DFT results

rhombohedral Cd1 Li4 P2 (11-20) surface [R-3m, #166], d_slab = 8.7 Å by HSE06@PBE => theoretical band gap 1.6 eV
scheelite-type silver perrhenate (001) surface, d_slab = 11.6 Å by rSCAN => theoretical band gap 2.2 eV
orthorhombic Ba1 Pb1 (010) surface [Cmcm, #63], d_slab = 19.4 Å by DFT-PBEsol => theoretical band gap 0.0 eV
chalcopyrite silver aluminium selenide [I-42d, #122] by DFT (LDA) => theoretical band gap 0.9 eV [experiment: band gap 2.55 eV (chalcopyrite)]
rutile-type ZrO2 [P42/mnm] by HSE06@PBE => theoretical band gap 5.6 eV [experiment: ZrO2 (phase not stated): band gap 5.8 eV (gate oxide)]
H1 Si3 Sn1, 2D sheet, Cl-terminated in place of the outermost H by DFT-PBEsol => theoretical band gap 0.7 eV
InGa2Se2S, sheet by HSE06@PBE => theoretical band gap 2.6 eV
orthorhombic Al5 As3 P1 Sb1 (010) surface [Imm2, #44], d_slab = 8.2 Å by HSEsol => theoretical band gap 1.4 eV
trigonal Hf1 S1 Te1 [P-3m1, #164] by DFT (LDA) => theoretical band gap 0.0 eV
WTe2, sheet by rSCAN => theoretical band gap 0.0 eV
alpha-sodium disulfide by hybrid DFT (HSE06) => theoretical band gap 1.9 eV
tetragonal Ge1 S4 Sc2 (100) surface [I-4m2, #119], d_slab = 5.2 Å by DFT-PBEsol => theoretical band gap 0.9 eV
orthorhombic Hf1 Si8 Ta2 Ti4 V1 [Cmmm, #65] by AM05 => theoretical band gap 0.0 eV
orthorhombic Pt3 Ta1 (100) surface [Pmmn, #59], d_slab = 6.8 Å by DFT (r2SCAN) => theoretical band gap 0.0 eV
tetragonal Hf1 Zn1 Zr1 (110) surface [I4mm, #107], d_slab = 6.8 Å by DFT-PBE => theoretical band gap 0.0 eV
monoclinic S3 Si1 Zn1 (010) surface [Cc, #9], d_slab = 11.1 Å by HSE06@PBE => theoretical band gap 2.8 eV
wurtzite magnesium telluride (10-10) surface, d_slab = 4.0 Å by GLLB-SC => theoretical band gap 5.5 eV [experiment: bulk MgTe (β, wurtzite, P63mc): band gap 3.49 eV (direct)]
orthorhombic Ag2 Ba1 S4 Sn1 (010) surface [I222, #23], d_slab = 3.6 Å by r²SCAN+rVV10 => theoretical band gap 2.4 eV [experiment: bulk Ag2 Ba1 S4 Sn1 (orthorhombic, I222): band gap 1.88 eV (single crystal)]
hexagonal Br1 Cl3 Mg2 [P-6m2, #187] by DFT (LDA) => theoretical band gap 2.4 eV
rutile-type palladium(II) fluoride (100) surface, d_slab = 4.8 Å by DFT-PBEsol => theoretical band gap 0.0 eV
rhombohedral Ti1 W4 (0001) surface [R-3m, #166], d_slab = 4.6 Å by revPBE => theoretical band gap 0.0 eV
trigonal C3 Ge1 Si3 Sn1 (11-20) surface [P3m1, #156], d_slab = 6.7 Å by DFT (LDA) => theoretical band gap 0.4 eV
trigonal Ag2 Cu1 In1 (11-20) surface [P3m1, #156], d_slab = 6.0 Å by DFT-PBEsol => theoretical band gap 0.0 eV
tetragonal Lu2 N4 O3 Si3 (100) surface [P-42_1m, #113], d_slab = 3.8 Å by DFT-PBEsol => theoretical band gap 2.4 eV
rhombohedral Bi1 S1 Sb1 Te2 [R3m, #160] by PBE+D3 => theoretical band gap 0.4 eV
hexagonal La2O3 [P-3m1] by vdW-DF-cx => theoretical band gap 3.8 eV [experiment: band gap 5.4 eV (single crystal, optical absorption edge)]
orthorhombic yttrium fluoride (010) surface [Pnma, #62], d_slab = 10.4 Å by SCAN => theoretical band gap 7.9 eV
monoclinic Nb1 Se6 Sn2 [C2/m, #12] by PBE+D3(BJ) => theoretical band gap 0.0 eV
rocksalt tin monoselenide (001) surface [Fm-3m, #225], d_slab = 17.8 Å by hybrid DFT (HSE06) => theoretical band gap 0.4 eV [experiment: bulk SnSe (orthorhombic GeSe-type, Pnma): band gap 0.92 eV]
monoclinic S4 Se2 Sn3 [C2/m, #12], 2D sheet, number of layers: 1 by rVV10 => theoretical band gap 0.9 eV
tetragonal Al1 N1 O4 (100) surface [I-4, #82], d_slab = 6.9 Å by PBE0@PBE => theoretical band gap 5.1 eV
orthorhombic Au1 Co1 Fe2 [Pmmm, #47] by DFT (LDA) => theoretical band gap 0.0 eV